Simulation summary

Compound, Case, Functional, Atomic volume [Å^3/atom], experiment
delafossite CuLaO2, "(0001) biaxial strain, ε = +2.4%", HSE06, 19, unstrained CuLaO2 (R-3m): volume = 18.10 Å³/atom (diffraction)